{"formula": "AlInPAs", "sg": "P3m1, #156", "case": "(11-20) face, thickness t = 10.3 Å", "xc": "HSE06@PBE", "ionisation energy [eV]": 5.5}
{"formula": "BiAs", "sg": "R3m, #160", "case": "(11-20) face, thickness t = 16.7 Å", "xc": "PBE", "remark": "doubtful: the k-points may have missed a band edge, or a crossing of bands", "ionisation energy [eV]": 4.6}
{"formula": "PtSn2S3Se3", "case": "neutral antisite sulfur on the tin sublattice (next to 3 S and 3 Se) in a sheet, 27 atoms/cell", "xc": "PBE", "remark": "doubtful", "ionisation energy [eV]": 5.7}
{"formula": "SiO2", "case": "(100) film, about 8 Å thick, with S for the outermost O", "xc": "PBEsol+D3(BJ)", "ionisation energy [eV]": 4.4}
{"formula": "CuBiSeO", "sg": "P4/nmm, #129", "case": "(100) face, thickness t = 7.9 Å", "xc": "HSEsol", "ionisation energy [eV]": 4.9}
{"formula": "HSnPO3", "sg": "Cc, #9", "case": "sheet, 1-layer", "xc": "TPSS", "ionisation energy [eV]": 6.1}
{"formula": "SnCs2Br2I4", "sg": "I4/mmm, #139", "case": "(101) face, thickness t = 13.6 Å", "xc": "PBE", "ionisation energy [eV]": 5.7}
{"formula": "BiSbTe3", "sg": "R3m, #160", "case": "sheet, thickness of 3 layers", "xc": "r2SCAN+rVV10", "remark": "doubtful", "ionisation energy [eV]": 4.7}
{"formula": "scheelite VLuO4", "case": "(001) face, thickness t = 8.2 Å", "xc": "PBE", "ionisation energy [eV]": 7.4}
{"formula": "Bi2Sb2SeTe5", "sg": "Cm", "case": "(010) surface, 6.4 Å film", "xc": "PBEsol", "ionisation energy [eV]": 4.6}
{"formula": "Pb3STe2", "sg": "I4/mmm, #139", "case": "(100) face, thickness t = 8.9 Å", "xc": "PBEsol", "ionisation energy [eV]": 4.7}
{"formula": "AlGaAsSb", "sg": "P3m1, #156", "case": "(11-20) face, thickness t = 8.4 Å", "xc": "WC", "ionisation energy [eV]": 5.0}
{"formula": "Cu2GeSe3", "sg": "Cc, #9", "case": "(010) face, thickness t = 11.9 Å", "xc": "r2SCAN+D3(BJ)-ATM", "ionisation energy [eV]": 4.9}
{"formula": "GeSi2C2Sn", "sg": "Cm, #8", "case": "(010) face, thickness t = 6.9 Å", "xc": "r2SCAN", "ionisation energy [eV]": 4.9}
{"formula": "3R-WS2", "sg": "R3m, #160", "case": "sheet, thickness of 2 layers", "xc": "HSE06@PBE", "remark": "doubtful", "ionisation energy [eV]": 5.4, "expt.": "WS2 (R3m): ionisation energy = 5.74 eV (film, 1 layer)"}
{"formula": "Al2ZnP2I2", "case": "sheet", "xc": "HSEsol", "remark": "doubtful", "ionisation energy [eV]": 5.8}
{"formula": "Sb2SeTe2", "sg": "R3m, #160", "case": "sheet, 1-layer", "xc": "r2SCAN+rVV10", "remark": "doubtful", "ionisation energy [eV]": 5.0}
{"formula": "ScInCu2O4", "sg": "P-3m1, #164", "case": "(11-20) face, thickness t = 6.5 Å", "xc": "r2SCAN+D3(BJ)", "ionisation energy [eV]": 4.5}
{"formula": "In6TeSSe4", "sg": "Cm, #8", "case": "sheet, 1-layer", "xc": "PBE+D3(BJ)", "remark": "doubtful", "ionisation energy [eV]": 5.3}
{"formula": "pyrite-type OsSe2", "case": "(001) face, thickness t = 5.9 Å", "xc": "PBE", "ionisation energy [eV]": 4.7}
{"formula": "3R-GaSe", "case": "sheet, 1-layer", "xc": "r2SCAN", "ionisation energy [eV]": 6.1, "expt.": "GaSe (P-6m2): ionisation energy = 5.4 eV (ultraviolet photoemission in ultrahigh vacuum)"}
{"formula": "NbAlO4", "sg": "Pbcn, #60", "case": "(010) face, thickness t = 11.3 Å", "xc": "PBEsol", "ionisation energy [eV]": 6.8}
{"formula": "zinc-blende CdS", "case": "(110) face, thickness t = 6.2 Å", "xc": "PBE", "ionisation energy [eV]": 5.8, "expt.": "CdS (phase not stated): ionisation energy = 6.7 eV (single crystal, (110) face, 1x1 surface)"}
{"formula": "LuLaO3", "sg": "P3m1, #156", "case": "(11-20) face, thickness t = 5.6 Å", "xc": "PBEsol", "ionisation energy [eV]": 4.0}